First-principles data

monoclinic Al3 Ga3 N7 Sc1 (Cm), -4.5% uniaxial deformation along [010]; MACE-MPA-0 (machine-learned potential); volume per atom 11.3 Å3/atom
rhombohedral ordered InAs0.875Sb0.125 (R3); DFT (PBEsol); volume per atom 26.1 Å3/atom
tetragonal Co2 Mg1 Sn1 (P4/mmm); MACE-MPA-0 (machine-learned potential); volume per atom 14.2 Å3/atom
monoclinic Pd5 Pt3 V4 (C2); PET-OMat-S (machine-learned potential); volume per atom 14.5 Å3/atom
cubic calcium fluoride, -1.5% biaxial strain parallel to (110); DFT-LDA; volume per atom 12.7 Å3/atom [experiment: unstrained CaF2 (Fm-3m): volume = 13.50 Å³/atom (100 K, diffraction)]
rhombohedral Ni3Se4 (trinickel tetraselenide) (R-3m); rev-vdW-DF2; volume per atom 17.2 Å3/atom [experiment: Ni3Se4 (C2/m): volume = 16.79 Å³/atom (diffraction)]
rhombohedral Mg1 Pb3 Se2 Te2 (R3m), -1% biaxial strain parallel to (10-10); r2SCAN meta-GGA; volume per atom 29.6 Å3/atom
rhombohedral Cd4 O5 Sn1 (R3m), at 8 gigapascals; r2SCAN meta-GGA; volume per atom 15.2 Å3/atom
trigonal Cd4 Hg2 S3 Se3 (P3m1); HSE06 hybrid DFT; volume per atom 27.4 Å3/atom
monoclinic Se1 Te1 Zr1 (C2/m), +0.8% uniaxial deformation along [010]; rev-vdW-DF2; volume per atom 27.9 Å3/atom
monoclinic Ge1 Mo2 Si3 V4 Zr2 (C2); N12; volume per atom 15.1 Å3/atom
NpTe (Pm-3m); HSE06 hybrid DFT; volume per atom 27.1 Å3/atom
K2AgAuS2 (C2/m); r²SCAN+D3(BJ); volume per atom 25.7 Å3/atom
trigonal Ni3 Si4 Zr2 (P-3m1); MACE-MPA-0 (machine-learned potential); volume per atom 15.4 Å3/atom
orthorhombic As3 Cs1 Hg2 Mg2 (Pmmm); r2SCAN meta-GGA; volume per atom 27.4 Å3/atom
hexagonal Al1 Pd1 U1 (P-62m); DFT (PBEsol); volume per atom 18.7 Å3/atom
orthorhombic Al4CO4 (aluminum tetraoxycarbide) (Cmc21), -1% uniaxial deformation along [100]; DFT (PBEsol); volume per atom 12.5 Å3/atom [experiment: unstrained Al4CO4 (Cmc21): volume = 12.46 Å³/atom (diffraction)]
monoclinic Co1 Rh1 (C2/m); MACE-MPA-0 (machine-learned potential); volume per atom 12.9 Å3/atom
tetragonal ZnWO4 (zinc tungstate) (I41/a); HSE06 hybrid DFT; volume per atom 11.6 Å3/atom [experiment: ZnWO4 (P2/c): volume = 11.03 Å³/atom (diffraction)]
chalcopyrite ZnGeAs2 (I-42d), +2% biaxial strain in the (100) plane; HSE06 hybrid DFT; volume per atom 23.2 Å3/atom [experiment: unstrained ZnGeAs2 (I-42d): volume = 22.40 Å³/atom (diffraction)]
cubic Au1 Rh7 (Fm-3m); GFN1-xTB (tight binding); volume per atom 14.7 Å3/atom
orthorhombic In5 N2 Sb3 (Imm2), at 2 gigapascals; DFT (PBEsol); volume per atom 22.3 Å3/atom
C4H10O (P1), at 6 GPa; vdW-DF3-opt1; volume per atom 5.8 Å3/atom [experiment: C4H10O (P1) at ambient pressure: volume = 7.99 Å³/atom (110 K, diffraction)]
cubic Co1 Fe3 N4 (P-43m), +1.5% biaxial strain parallel to (001); PET-OMat-S (machine-learned potential); volume per atom 9.5 Å3/atom
monoclinic Al1 P1 Rb1 (C2/m), +0.8% uniaxial deformation along [010]; PET-OMAD-S (machine-learned potential); volume per atom 25.2 Å3/atom
PtNi3S6 (R3); DFT (PBEsol); volume per atom 15.0 Å3/atom
trigonal Co1 Cu1 Ni1 (P3m1); SevenNet-0 (machine-learned potential); volume per atom 11.3 Å3/atom
monoclinic Ba1 Se6 (C2/c); SOGGA; volume per atom 26.3 Å3/atom
monoclinic Mo1 Nb1 Se6 W1 (Cm), at 3 gigapascals; rVV10; volume per atom 20.5 Å3/atom
cubic Pb1 Sn3 Te4 (Pm-3m), at 3 gigapascals; SCAN; volume per atom 30.5 Å3/atom
monoclinic Co2 Sc3 Zr2 (C2/m), at 8 gigapascals; MACE-MPA-0 (machine-learned potential); volume per atom 17.9 Å3/atom
trigonal Fe2 Ga2 S5 (P-3m1); BEEF-vdW (remark: not the ground state); volume per atom 20.0 Å3/atom